Computed values

Task: estimate the r2SCAN, for the best-conducting or the mean polarisation result for Mg3GaN (Pm-3m) (remark: above a zero of ε1 at 2.77 eV that is too damped to count).
Answer: energy of the first plasmon for the polarisation of highest conductivity or averaged over polarisations 12.17 eV

Q: What does TASK give for Lu₂CaO₄ (Pnma)?
A: The calculated direct–fundamental bandgap difference (TASK) is 0.00 eV.

Q: What does r²SCAN give for the (100) surface of GdBiCr2O6 (Pmc21)?
A: The ionization potential is 4.29 eV.

Q: What does r²SCAN give for Al₉Ga₂CoSc₃ (P4/mmm)?
A: The bulk modulus B0 is 99 GPa.

Q: What does r²SCAN give for a (101)-oriented Al₂GaP₃ surface (Cc)?
A: The surface formation energy is 1.00 J m-2.

Q: What does HSE06 give for Be5Al6O14 (P1)?
A: The calculated Eg^dir is 7.60 eV.

Task: estimate the GGA-PBEsol result for Cu3Zn2Ga (P4/mmm).
Answer: ρ_calc 8.63 g/cm³, energy relative to competing phases 40 meV atom⁻¹ and Fermi-level density of states 0.23 per eV per atom

Q: What does r²SCAN give for Cu₂MgSc (Fm-3m)?
A: The ρ_calc is 5.11 g/cm³, the energy relative to competing phases is 7 meV atom⁻¹, the E_coh is 3.58 eV/atom and the Fermi-level density of states is 0.59 per eV per atom.

Task: estimate the AMSET (r2SCAN's bands fitted to HSE06's, with spin-orbit coupling) result for GaAsO₄ (I4₁md) (temperature: 300, bands: hse06, carriers: electrons, doping: 19).
Answer: S (AMSET, ne = 10¹⁹ cm⁻³, T = 300 K) -114 uV/K, n-type PF_max at 300 K calculated with AMSET 3.9 μW/(cm K²), AMSET power factor at 300 K and optimal electron doping along the most favourable axis 4.4 μW/(cm K²), ratio of the maximum n-type power factor along the best axis to the worst-axis power factor at the same carrier concentration (AMSET, 300 K) 1.2 and peak n-type ZT at 300 K with an assumed lattice thermal conductivity 0.11

Q: What does a learned potential, on a structure that the potential relaxed and DFT didn't give for Au₂YbNa₂ (P4₂/mnm)?
A: The volume of the MLFF-optimized structure without DFT optimization is 24.13 Å³ per atom, the MLFF formation energy E_form of the MLFF-optimised structure without DFT re-optimisation is -0.336 eV/atom and the energy relative to competing phases from a machine-learning potential, on a geometry optimized with the potential but not with DFT is 89 meV atom⁻¹.

Q: What does r²SCAN give for DyErNi3P3O (P4/nmm)?
A: The enthalpy of formation is -1.57 eV/atom.

Q: What does r2SCAN+rVV10 give for CsInAs4 (C2)?
A: The total magnetic moment per atom is 0.00 μ_B/atom.

Task: estimate the r²SCAN result for CoNi4Zn2Si8 (I-4m2).
Answer: total magnetic moment per atom 0.00 μ_B/atom

Q: What does HSE06 give for ZnMgO₂ (P-6m2)?
A: The calculated Eg^dir is 3.82 eV.
Measurements on ZnMgO2 (alloy, P63mc) find a band gap of 4.5 eV (film).

Task: estimate the Boltzmann equation in the hybrid HSE06 result for monoclinic FePO₄.
Answer: κC/(κP + κC) at 300 K (phonon BTE, HSE06) 22.52 % and mean frequency-normalised phonon linewidth at 300 K from HSE06 Boltzmann transport 4.13 %

Q: What does Meep, on r2SCAN give for Li5Ag4Sb3 (P31m) (gap: HSE06, wavelength: 365, period: 100, width: 30, height: 150)?
A: The extinction ratio of the wire grid at 365 nm is 40.1 dB and the TM transmittance of the wire-grid polarizer at 365 nm is 64 %.